compound, space group, system, measured, method, remark, highest-frequency Γ mode without LO–TO splitting [cm^-1]
CuFe2Se4, Fd-3m, -, -, SevenNet-l3i5 (machine-learned potential), without LO-TO splitting, 303
γ-CuI, F-43m, -, "highest zone-centre phonon = 133 cm⁻¹ (single crystal, 80 K, Raman)", PBEsol, without LO-TO splitting, 145
tin silicide Sn3Si, P3m1, -, -, PET-OMat-S (machine-learned potential), without LO-TO splitting, 310
Th-Au-Al compound ThAu2Al2, P4/nmm, (110)-plane biaxial strain: -1.5%, -, PET-OMat-S (machine-learned potential), without LO-TO splitting, 347
O4SiTi, P2, "+3% uniaxial deformation along [001], cell otherwise fixed", -, PBEsol, without LO-TO splitting, 1125
zirconium titanium oxide ZrTiO4, I-4m2, "+1% uniaxial deformation along [110], cell otherwise fixed", "unstrained ZrTiO4 (alloy, Pbcn): highest zone-centre phonon = 799 cm⁻¹ (Raman spectroscopy)", PBEsol, without LO-TO splitting, 646
Mg2Re2O7, Fd-3m, -, -, PET-OMat-S (machine-learned potential), without LO-TO splitting, 738
half-Heusler BiLiMg, -, -, -, MACE-MPA-0 (machine-learned potential), without LO-TO splitting, 233
α-quartz O2Si, -, (0001)-plane biaxial strain: -1.5%, "unstrained O2Si (P3221): highest zone-centre phonon = 1157 cm⁻¹ (1.5 K, infrared reflectivity fit)", Vashishta (force field), without LO-TO splitting, 593
Co-Cu-Al compound CoCuAl, P3m1, -, -, PBEsol, without LO-TO splitting, 337
magnesium zinc oxide MgZnO2, Pmc21, -0.8% [100] uniaxial strain, -, PBEsol, without LO-TO splitting, 549
Sn4ZnTe5, I4/mmm, -, -, BLYP, without LO-TO splitting, 141
tin silicide SnSi5, Imm2, -, -, PET-OMat-S (machine-learned potential), without LO-TO splitting, 490
titanium tungsten oxide TiWO5, I4mm, -, -, PBE, without LO-TO splitting, 999
STeZn2, P-4m2, -, -, PBE, without LO-TO splitting, 248
C, Fd-3m, -, "highest zone-centre phonon = 1332 cm⁻¹ (diamond, single crystal, Raman)", PET-OMat-S (machine-learned potential), without LO-TO splitting, 1244
HfSiTe, -, sheet, -, PET-MAD-S 1.6 (machine-learned potential), without LO-TO splitting, 320
A15 Nb3Pt, Pm-3n, at 8 GPa, -, PBE, without LO-TO splitting, 281
indium aluminum gallium phosphide In3AlGa2P6, P31m, -, -, PET-OMat-S (machine-learned potential), without LO-TO splitting, 400
BN, P-6m2, (0001)-plane biaxial strain: -1%, "unstrained BN (hexagonal, AA' stacking, P63/mmc): highest zone-centre phonon = 1367 cm⁻¹ (infrared spectroscopy)", rev-vdW-DF2, without LO-TO splitting, 1406
iron silicide Fe3Si, Pm-3m, -, -, r2SCAN, without LO-TO splitting, 356
scandium lutetium aluminum oxide ScLuAl2O6, P-3m1, -, -, SevenNet-l3i5 (machine-learned potential), without LO-TO splitting, 745
tetragonal BaTiO3, P4mm, +3% biaxial strain in the (100) plane, "unstrained BaTiO3 (P4mm): highest zone-centre phonon = 515 cm⁻¹ (single crystal, Raman)", PBEsol, without LO-TO splitting, 572
Fe-Pt-Ni compound FePt2Ni2, Imm2, -, -, PET-OMat-S (machine-learned potential), without LO-TO splitting, 241